Simulation summary

ordered Hg₀.₆Zn₀.₄Se (No. 8) by AM05 → calculated band gap 0.00 eV
ordered W₀.₂Mo₀.₈ (No. 12) by r2SCAN → calculated band gap 0.00 eV
SnTiSe₄O₁₂ (No. 2) by r2SCAN → volume 14.5 Å³/atom
PbCoSc₂ (No. 123) by PBEsol → energy of formation -0.37 eV/atom
Ga₃In₂As₂Sb₃ (No. 160) by PET-MAD-S 1.6 (machine-learned potential) → shear modulus (Hill average) 26.84 GPa, Young's modulus (Hill average) 68.29 GPa, elastic constant C11 88.46 GPa, elastic constant C12 30.83 GPa, elastic constant C13 27.41 GPa, elastic constant C33 102.0 GPa
InMoMg₂O₆ (No. 146), -1% biaxial strain parallel to (0001) by MS1 → volume 11.1 Å³/atom
CoCdF₅ (No. 71), alternating spin-up and spin-down (110) planes by HSE06 → volume 14.4 Å³/atom
Al2Se3S2 (Cm), +2% uniaxial strain along [010], other dimensions held by HSE06 → mean distance to the nearest neighbour 2.336 Å, shortest distance from Se to its first shell of neighbours 2.455 Å, longest distance from Se to its first shell of neighbours 2.849 Å
Ga₂CdGeAs₄ (No. 121) by PBEsol → shear modulus (Hill average) 34.68 GPa, Young's modulus (Hill average) 88.44 GPa, elastic constant C11 98.34 GPa, elastic constant C12 49.51 GPa, elastic constant C13 49.96 GPa, elastic constant C33 94.02 GPa
γ-tellurium dioxide (No. 19), uniaxial [001] strain of -1% by r2SCAN → calculated smallest direct gap 3.617 eV; vs lab value: unstrained TeO2 (alpha-TeO2 (paratellurite), P41212): smallest direct gap 3.79 eV (powder, diffuse reflectance spectroscopy)
NbCuO₃ (No. 14), +1.6% biaxial strain parallel to (100) by PBEsol → volume 11.0 Å³/atom; vs lab value: unstrained NbCuO3 (C2/m): volume 13.54 Å³/atom (diffraction)
CrSiO₃ (No. 51) by SOGGA (remark: not the ground state) → mean electron mass 0.60 m_e